Computed values

* Ag₂TaNbO₆ (P4/mmm): PBE density 7.637 g/cm³, mean distance to the nearest neighbour 2.161 Å, lattice constant a 5.647 Å, lattice constant c 3.993 Å, mean distance from the Ag site to its 12 nearest neighbours 2.823 Å
* WGeSi₂O₈ (Pm): PBE volume 9.3 Å³ per atom
* NaLiTaNbO₆ (R3), +3% biaxial strain in the (11-20) plane, other dimensions held: PET-OMAD-S (machine-learned potential) energy relative to the unstrained cell 14.43 meV/atom, mean in-plane stress, positive in tension 6.089 GPa
* In₂ScAlO₆ (P6̄m2): rSCAN (remark: doubtful: it includes the strain energy of another functional's geometry) energy of formation -2.69 eV per atom
* LuNi4Sn (F-43m), +1.5% biaxial strain in the (001) plane: PBE computed band gap 0.00 eV
* GeBrI (P3m1): optB88-vdW shear modulus (Hill average) 9.97 GPa, Young's modulus (Hill average) 25.49 GPa, elastic constant C11 42.83 GPa, elastic constant C12 12.78 GPa, elastic constant C13 10.82 GPa
* WReSe4, sheet: optB88-vdW work function 4.48 eV
* moissanite-6H (SiC), started as P63mc: MEAM (force field) shear modulus (Hill average) 135.0 GPa, Young's modulus (Hill average) 338.6 GPa, elastic constant C11 431.5 GPa, elastic constant C12 173.2 GPa, elastic constant C13 86.35 GPa, elastic constant C33 512.0 GPa [experimental value: shear modulus 183 GPa (α (mainly 6H), ceramic, pressureless sintered with B, residual graphite, density 3.163 g/cm3, ultrasonic wave speeds), Young's modulus 410 GPa (α (mainly 6H), ceramic, 99.3% dense, sintered with 3700 ppm B, minor graphite), C11 500 GPa (6H, 70 to 300 K), C12 92 GPa (6H, single crystal, 298 K, mixed polytype specimen, predominantly 6H), C13 52 GPa (6-layer polytype, single crystal, 300 K), C33 560 GPa (6H)]
* SnZnSe2 (P4mm): vdW-DF-cx volume 25.0 Å³ per atom
* WHfS2Te2 (P-6m2), on the lattice of WMoS2Te2: PBE+D3(BJ) mean distance to the nearest neighbour 2.607 Å, mean distance from the Hf site to its 6 nearest neighbours 2.504 Å
* alpha-quartz SiO₂ (P3₂21): LDA (remark: doubtful: it includes the strain energy of another functional's geometry) energy relative to the Imma structure -77.96 meV/atom
* WS2 (P-3m1), at 3 GPa: PBEsol (remark: doubtful: it includes the strain energy of another functional's geometry) enthalpy relative to the R3m structure 293.2 meV/atom
* GaBP₂ (P4̄m2): PBEsol lowest optical phonon at the zone centre (negative if imaginary) 162.7 cm⁻¹
* Ba₂SbPO₆ (Fm3̄m): MACE-MPA-0 (machine-learned potential) shear modulus (Hill average) 48.42 GPa, Young's modulus (Hill average) 129.1 GPa, elastic constant C11 174.5 GPa, elastic constant C12 106.6 GPa, elastic constant C44 61.41 GPa
* Al₂Ru (Fm3̄m): PET-OMat-S (machine-learned potential) bulk modulus 128 GPa
* Ag₂Bi (P6/mmm): PBE density 10.32 g/cm³, mean distance to the nearest neighbour 2.979 Å, lattice constant a 4.940 Å, lattice constant c 3.232 Å, mean distance from the Ag site to its 11 nearest neighbours 3.154 Å